When ZrTi2SnS8 in P2/m (+0.75% biaxial strain in the (001) plane) is calculated with r2SCAN, the theoretical band gap is 0.19 eV. When Cd1 Hg1 S1 Se3 Zn2 in Cm (+1.5% biaxial strain in the (001) plane, other dimensions held) is calculated with r2SCANh, the theoretical band gap is 1.26 eV. When Rb2 Sb1 Te4 Y1 in P2/m is calculated with evGW0@r2SCAN, the theoretical band gap is 1.99 eV. When Ge2SiC in P3m1 is calculated with PBEsol, the theoretical band gap is 0.00 eV. We ran N12-SX on intermetallic MgHfCuZn in F-43m and found that its theoretical band gap is 0.00 eV. We ran HSE06 on LiVCoAl in F-43m (+1.2% biaxial strain in the (001) plane) and found that its theoretical band gap is 0.87 eV. When Al2P2Se5S in Cm is calculated with r2SCAN+D3(BJ), the theoretical band gap is 0.42 eV. When the calcium lanthanum tantalum oxide Ca2LaTaO6 in R-3 is calculated with B3LYP, the theoretical band gap is 5.68 eV. When Al2 B1 P3 in P3m1 (-1.5% biaxial strain in the (0001) plane, other dimensions held) is calculated with HSE06, the theoretical band gap is 1.62 eV. When Ag2RhCu in P4mm is calculated with MS1, the theoretical band gap is 0.00 eV. When the magnesium cadmium zinc selenide Mg4CdZnSe6 in P2/m is calculated with optB88-vdW, the theoretical band gap is 0.65 eV. When Cs3RbBr4 in Cmmm (+1% uniaxial strain along [001]) is calculated with DD-RSH-CAM, the theoretical band gap is 7.59 eV. When intermetallic Zr3Sc3Ru2Au4 in I4/mmm is calculated with WC, the theoretical band gap is 0.00 eV. When C1 N1 V1 W1 in P3m1 (+0.8% uniaxial strain along [11-20]) is calculated with HSE06, the theoretical band gap is 0.00 eV. When Ba2In2O5 in Ima2 is calculated with r2SCAN+D4, the theoretical band gap is 1.42 eV. In the lab, Ba2In2O5 (Ima2) shows an optical gap of 2.94 eV (at an unstated temperature, by diffuse reflectance spectroscopy, on a polycrystal). We ran HSE06 on Al2 S1 Se2 in Imm2 (on the lattice of Ga2SSe2) and found that its theoretical band gap is 3.28 eV. We ran TASK on Ge1 O4 Si1 in P2_1/c and found that its theoretical band gap is 4.87 eV. We ran HISS+SOC on Ta2ZrWC3 in R3m (on the lattice of Ta2NbWC3) and found that its theoretical band gap is 0.00 eV. When HfNbInAl in P4mm is calculated with HSEsol, the theoretical band gap is 0.00 eV. We ran HSE06 on Al1 Ca3 Ga2 Nb1 O14 Si2 in C2 (+0.5% uniaxial strain along [100]) and found that its theoretical band gap is 5.43 eV. We ran MN12-SX on MgZnO2 in Pmmn (+1% biaxial strain in the (100) plane) and found that its theoretical band gap is 4.23 eV. In the lab, Mg0.5Zn0.5O (alloy) shows a band gap of 4.5 eV (film). When intermetallic CuInSn in P4/nmm is calculated with HSE12, the theoretical band gap is 0.00 eV. When potassium aurate(III) in Cmcm (+1.5% biaxial strain in the (001) plane, other dimensions held) is calculated with DSH, the theoretical band gap is 5.25 eV. When the barium palladium oxide BaPdO3 in P6_3mc is calculated with LAK, the theoretical band gap is 2.21 eV. We ran r2SCAN+D3(BJ) on the magnesium zinc sulfide Mg3Zn4S7 in R3m and found that its theoretical band gap is 2.90 eV. We ran vdW-DF-cx on h-boron nitride and found that its theoretical band gap is 4.16 eV. Experimentally, it has a band gap of 6.4 eV (hexagonal, approximate). We ran HSE06 on HgGaAlS3Se in P1 (-3% biaxial strain in the (010) plane, other dimensions held) and found that its theoretical band gap is 2.64 eV. When As1 Sb1 Sr2 Zn1 in Cmc2_1 is calculated with HSE06, the theoretical band gap is 0.72 eV. We ran GW (G0W0 from r2SCAN) on Mg3 S1 Se2 in Immm and found that its theoretical band gap is 3.46 eV. We ran r2SCAN on the lutetium oxide LuO3 in Cmcm (-2% biaxial strain in the (001) plane) and found that its theoretical band gap is 0.00 eV. We ran AK13 on hexagonal gallium monosulfide (+1.5% uniaxial strain along [0001]) and found that its theoretical band gap is 2.91 eV. When unstrained GaS (P63/mmc) is measured, the band gap is 2.55 eV (derivative of transmittance and reflectance spectra). When intermetallic MgCuAl in Imma (at 10 GPa) is calculated with HSE06, the theoretical band gap is 0.00 eV.